Simulation summary

monoclinic Fe$_{2}$F$_{5}$ (space group C2/c) / r²SCAN+U+rVV10 / volume 12.5 Å³ per atom
orthorhombic MnAl$_{5}$(PO$_{4}$)$_{6}$ (space group F222) / DFT (r2SCAN) / volume 23.9 Å³ per atom
orthorhombic KOH·3H$_{2}$O (space group Cmm2) / r²SCAN+rVV10 / volume 7.9 Å³ per atom
FeAsO3 (space group R-3) / r²SCAN+rVV10 / volume 13.3 Å³ per atom
orthorhombic Hf$_{2}$Ta$_{4}$B$_{13}$ (space group Cmmm), no spin / DFT (r2SCAN) / volume 9.3 Å³ per atom
K2TeO3 (space group P63) / DFT-PBE / volume 21.2 Å³ per atom [experimental value: K2TeO3 (P-3): volume = 20.11 Å³/atom (diffraction)]
V2O5 (space group I41) / DFT (r2SCAN) / volume 23.3 Å³ per atom [experimental value: V2O5 (Pmmn): volume = 12.65 Å³/atom (diffraction)]
trigonal MoP$_{3}$S$_{2}$ (space group P$\bar{3}$m1) / r²SCAN+rVV10 / volume 19.6 Å³ per atom
alpha-molybdenum trichloride (space group C2/m) / r²SCAN+U+rVV10 / volume 24.4 Å³ per atom [experimental value: volume = 22.22 Å³/atom (diffraction)]
CsNaSn2 (space group I41/acd) / DFT (r2SCAN) / volume 46.7 Å³ per atom
ZrCo2B2 (space group I4/mmm) / DFT (r2SCAN) / volume 10.2 Å³ per atom
LiAlSe2 (space group No. 122) / DFT-PBE / volume 23.7 Å³ per atom